Computed values

## Ba₂₄Nb₁₅O₆₄Ti in #160
DFT (r2SCAN) results
V/N: 17.4 A^3/atom

## YZr4N6 in C2/m
r²SCAN+rVV10 results
V/N: 13.3 A^3/atom

## In₂K₂Te₃ in #12
r²SCAN+rVV10 results
V/N: 37.2 A^3/atom

## 3R-NbSe2 in R3m
r²SCAN+D3 results
V/N: 22.3 A^3/atom
observed: volume = 21.62 Å³/atom (diffraction)

## Mg₂N₃Nb in #12
DFT (r2SCAN) results
V/N: 10.4 A^3/atom

## F₄₈HgSn₇Ti₈ in #225
PBE0 results
V/N: 19.3 A^3/atom

## Ba₃N₄O₉Si₆ in #143
hybrid DFT (HSE06) results
V/N: 14.1 A^3/atom

## Cu₄MnPd₃ in #71
DFT (r2SCAN) results
V/N: 13.2 A^3/atom

## SmTl₃ in #221
DFT (r2SCAN) results
V/N: 27.0 A^3/atom
observed: volume = 26.16 Å³/atom (diffraction)

## Sr3NiRhO6 in R-3c
DFT (r2SCAN) results
V/N: 13.3 A^3/atom

## Hf5Ge3 in P63/mcm
DFT (r2SCAN) results
V/N: 18.9 A^3/atom

## Rh2CrIn in Fm-3m
DFT (r2SCAN) results
V/N: 15.2 A^3/atom